Calculated properties

We ran DD-r2SCANH on a Se dopant on a Sn site in ilmenite-type ZnSnO3 in R-3 (site fraction 1/8) and found that its calculated widest gap near the Fermi level is 3.431 eV and its calculated gap between filled and empty levels is 3.431 eV. As measured, undoped ZnSnO3 (R-3) has a band gap of 3.7 eV (powder, optical absorption).
We ran HISS on tetragonal BeCu2SiTe4 in I-42m and found that its calculated widest gap near the Fermi level is 1.240 eV and its calculated gap between filled and empty levels is 1.240 eV.
We ran PBE0 on monoclinic Ba3Mn3Zn3Se8S in Cm (two widely spaced dopants) (remark: not the ground state) and found that its calculated widest gap near the Fermi level is 2.748 eV, its calculated gap between filled and empty levels is 2.748 eV, its net spin moment of the cell is 30 μB and its largest spin moment on one atom is 4.666 μB.
We ran HSE06+D3(BJ) on rhombohedral In3GaSe4 in R3m and found that its calculated widest gap near the Fermi level is 1.109 eV and its calculated gap between filled and empty levels is 1.109 eV.
We ran DFT (LDA) on monoclinic Sr2MgPoO6 in C2/m and found that its calculated widest gap near the Fermi level is 3.176 eV and its calculated gap between filled and empty levels is 1.007 eV.
When a Pb dopant on a Bi site (site 2 of 2) in rhombohedral ScBi2InO6 in R3 (site fraction 1/8) is calculated with AM05, the calculated widest gap near the Fermi level is 2.448 eV and the calculated gap between filled and empty levels is 0.199 eV.
We ran TASK on CsH2N in P1 and found that its calculated widest gap near the Fermi level is 4.408 eV and its calculated gap between filled and empty levels is 4.408 eV.
When beta-Li3PO4 in Pmn21 is calculated with DFT-HSE06, the calculated widest gap near the Fermi level is 8.025 eV and the calculated gap between filled and empty levels is 8.025 eV. Experimentally, Li3PO4 (Pnma) has an optical gap of 8.16 eV (single crystal, 293 K, optical absorption edge at K = 100 cm-1).
We ran vdW-DF2 on a Cu dopant on a Zn site (site 1 of 3) in monoclinic MgZnSSe in Cm (site fraction 1/9) and found that its calculated widest gap near the Fermi level is 1.877 eV and its calculated gap between filled and empty levels is 0.000 eV.
When orthorhombic K3HWOS4 in Pmn21 is calculated with DFT-HSE06, the calculated widest gap near the Fermi level is 3.382 eV and the calculated gap between filled and empty levels is 3.382 eV.
We ran r2SCAN+D4 on a neutral H interstitial in Ca3Sb2S4Te2 in C2/m (33-atom cell) and found that its calculated widest gap near the Fermi level is 0.716 eV and its calculated gap between filled and empty levels is 0.000 eV.
We ran DFT-HSE06 on an Al dopant on a Hg site (site 1 of 2) in monoclinic Hg3ZrSe2Br6 in P21/c (8.33% Al doping) (remark: doubtful: a missing or small moment may come from starting with too little spin, or none) and found that its calculated widest gap near the Fermi level is 2.572 eV and its calculated gap between filled and empty levels is 0.000 eV.